Simulation summary

* Zn4S3Te in Pm: r2SCAN transverse sound velocity v_t of the polycrystalline aggregate 2.603 km/s, Debye temperature Θ_D from the average sound velocity 310.5 K
* Cd2HgSSe2 in Imm2: HSE06 theoretical band gap 1.03 eV
* Sc3Ga2N5 in C2/m: PBEsol average electron effective mass 0.46 mₑ
* inverse Heusler AlCoMn2 in F-43m: HSE06 (remark: doubtful) magnetic moment per atom 0.50 μ_B/atom; vs experiment: saturation moment per atom = 0.515 μB (polycrystal, 5 K, SQUID VSM magnetisation)
* Cd2MgCaBa2N2As2 in Cm: PBEsol theoretical band gap 0.00 eV
* Mg4SSeTe2 in P-4m2: PBEsol enthalpy of formation -1.03 eV/atom
* Th3P4-type Hf3N4, -1.2% axial strain in the [111] direction: PET-OMat-S (machine-learned potential) volume per atom 10.8 A^3/atom; vs experiment: unstrained Hf3N4 (I-43d): volume = 10.75 Å³/atom (diffraction)
* Lu2SSe2 in Immm, under uniaxial strain of +2% in the [001] direction, other dimensions fixed: LDA theoretical direct gap E_g,dir 1.307 eV
* Sn3Pb4Se2Te5 in R3m, -2.25% (0001) biaxial strain: PET-OMat-S (machine-learned potential) volume per atom 32.3 A^3/atom
* cubic SnBaO3, at 2 gigapascals: PET-OMAD-S (machine-learned potential) volume per atom 13.9 A^3/atom; vs experiment: SnBaO3 (Pm-3m) at ambient pressure: volume = 13.87 Å³/atom (diffraction)
* Al4FeSc2Ge2 in I4/mmm: PBEsol elastic stiffness c33 200.5 GPa, elastic stiffness c44 49.61 GPa, VRH Poisson's ratio 0.260, polycrystalline P-wave velocity 6.372 km/s, transverse sound velocity v_t of the polycrystalline aggregate 3.631 km/s, Debye temperature Θ_D from the average sound velocity 470.2 K
* AlVLa2O6 in P4/mmm: LAK density of states N(E) averaged over approximately E_F ± 0.2 eV 0.121 states/eV per atom, spin polarization P close to the Fermi level 100 %, largest single-site spin moment (m_max) 1.756 Bohr magnetons
* MgAlAsSe in R3m: r2SCAN m_h* (harmonic average over directions) 0.304 mₑ, Voigt–Reuss–Hill shear modulus 28.19 GPa, polycrystalline Young's modulus (Hill) 73.34 GPa, elastic stiffness c11 108.7 GPa, elastic stiffness c12 40.69 GPa
* Ir6MoNb in P-6m2, +0.8% axial strain in the [1-100] direction: PBEsol volume per atom 14.5 A^3/atom
* Co2AgTi in P4/mmm: AM05 magnetic moment per atom 0.20 μ_B/atom
* UNi5 in F-43m, +1.5% biaxial strain in the (111) plane: r2SCAN+SOC volume per atom 12.7 A^3/atom
* Mg6GeO8 in Fm-3m: WC m_h* (harmonic average over directions) 2.466 mₑ
* Cu2CdO3 in Cmmm: PBEsol enthalpy of formation -0.64 eV/atom
* Zn2Hg2S3Se in R3m: MS1 theoretical direct gap E_g,dir 0.486 eV
* FeK5O4 in Pmmn: PBE+U largest single-site spin moment (m_max) 4.170 Bohr magnetons
* AlSiSb in P3m1, -3% (11-20) biaxial strain: MACE-MPA-0 (machine-learned potential) volume per atom 25.7 A^3/atom
* Mo3Ta2V2 in C2/m: PET-MAD-S 1.6 (machine-learned potential) lowest optical phonon frequency at Γ (imaginary shown as negative) 122.0 cm⁻¹
* LiZr3O6 in Cm: HSE06 (remark: doubtful: it includes the strain energy of another functional's geometry) enthalpy of formation -3.23 eV/atom
* GeBi2S4 in I-4m2: r2SCAN volume per atom 24.6 A^3/atom
* Ta2LaKO6 in Fm-3m: MACE-MPA-0 (machine-learned potential) enthalpy of formation -2.91 eV/atom
* Zn4Mg2Se4TeS in Cm: PBEsol average electron effective mass 0.13 mₑ
* MnSrSb2 in P4/nmm, +1.5% (001) biaxial strain: r2SCAN volume per atom 28.9 A^3/atom
* Ni3Tl2Se4 in Fmmm, +2.4% shear deformation between [010] and [100]: SevenNet-0 (machine-learned potential) (remark: doubtful: it relaxed to a cell whose proportions differ from the given one's by over 8%) strain energy 0.115 meV atom⁻¹, shear stress σ_s 0.070 GPa
* CoCu2Ca2O2S2 in I4/mmm: r2SCAN (remark: doubtful: it includes the strain energy of another functional's geometry) enthalpy of formation -1.54 eV/atom
* Sc4SnAsTe2 in P2/m: LDA (remark: doubtful: it includes the strain energy of another functional's geometry) enthalpy of formation -1.18 eV/atom
* Sc2OS2 in P4/nmm, +3.6% biaxial strain in the (001) plane: LDA volume per atom 17.0 A^3/atom
* Sc2Te3 in Fmm2: r2SCAN+D3(BJ) theoretical direct gap E_g,dir 1.246 eV